DFT results

According to DFT (PBEsol), AgHfZr₂ (Cmmm, no. 65) has an atomic volume of 20.6 A^3/atom. At the HSE06 hybrid DFT level, LiMgNaSe₂ (P3m1, no. 156) shows a computed direct band gap of 3.127 eV. At the PET-OMat-S (machine-learned potential) level, KLiO (P4/nmm, no. 129) shows an elastic tensor component C44 of 23.78 GPa, a Poisson's ratio (Hill) of 0.205, an isotropic aggregate VP of 5.317 km/s, a polycrystalline shear wave velocity of 3.239 km/s and an elastic Debye temperature θD of 441.7 K. According to HSE06+D3(BJ), zirconium diselenide (ZrSe₂) (R-3m, no. 166) (at 3 GPa) has a computed direct band gap of 1.649 eV. Experimentally, ZrSe2 (P-3m1) at ambient pressure has a smallest direct gap of 1.61 eV. According to HSE06 hybrid DFT, SSe₃Sn₅Te (R3m, no. 160) has an atomic volume of 28.1 A^3/atom. According to HSE06 hybrid DFT, AlBNbTi₂ (P4/mmm, no. 123) (remark: without LO-TO splitting) has a maximum zone-center phonon frequency (no LO-TO splitting) of 751 cm-1. According to DFT (PBEsol), Al₂Se₅ (I4/m, no. 87) (+2% uniaxial strain along [100]) has an energy relative to the unstrained structure of 1.547 meV atom⁻¹ and a stress along the uniaxial loading direction (positive for tension) of 1.016 GPa. According to r2SCAN meta-GGA, AgCuSn (P4/nmm, no. 129) has a resistivity ρ at 300 K of 9.0 micro-ohm cm. At the LAK level, Al₂GaN₆Sc₃ (P-3m1, no. 164) shows a computed E_gap of 1.62 eV. At the r2SCAN+D3(BJ) level, BaBiFMg (P4/nmm, no. 129) shows an enthalpy of formation of -2.12 eV per atom. At the M05 level, Na₂O₆TeTi (R3, no. 146) (-2.4% biaxial strain in the (0001) plane, other dimensions held) shows a computed direct band gap of 5.752 eV. At the HSE06 hybrid DFT level, D022 Ni₃V (I4/mmm, no. 139) (-1.5% biaxial strain in the (001) plane) shows a computed E_gap of 0.00 eV.